DFT-PBEsol gives NiTi2 (space group Fm-3m) (on the lattice of NiCu2) a magnetic moment of 0.00 μB/atom. DFT-PBE gives Fe6PtAu (space group P4/mmm) a magnetic moment of 2.06 μB/atom. DFT-PBEsol predicts that CrNiB8 (space group C2/m) has a magnetic moment of 0.02 μB/atom. DFT-PBEsol gives HfTiV2O8 (space group Pm) ((010) biaxial strain, ε = +0.8%) a magnetic moment of 0.17 μB/atom. RPBE predicts that C14 TiFe2 has a magnetic moment of 0.50 μB/atom. WC predicts that MnSe2O6 (space group P21/c) (under uniaxial strain of +3% in the [001] direction, other dimensions fixed) has a magnetic moment of 0.33 μB/atom. DFT (LDA) predicts that VWSSe3 (space group P3m1) has a magnetic moment of 0.09 μB/atom. DFT-r2SCAN predicts that TiMoN2 (space group P3m1) has a magnetic moment of 0.07 μB/atom. DFT-PBEsol gives MgCoO2 (space group Pmn21) (-1% biaxial strain in the (010) plane) a magnetic moment of 0.75 μB/atom. DFT-PBE predicts that FePtPdNi (space group Pmmm) has a magnetic moment of 1.14 μB/atom. DFT (LDA) gives NiFe (space group C2/m) (-0.75% biaxial strain in the (100) plane) a magnetic moment of 1.62 μB/atom. As measured, unstrained Fe0.5Ni0.5 (alloy, Fm-3m) has a saturation moment per atom of 1.69 μB (experimental value quoted from Swartzendruber et al.). DFT-PBE predicts that CuZn5O6 (space group P-4m2) has a magnetic moment of 0.08 μB/atom.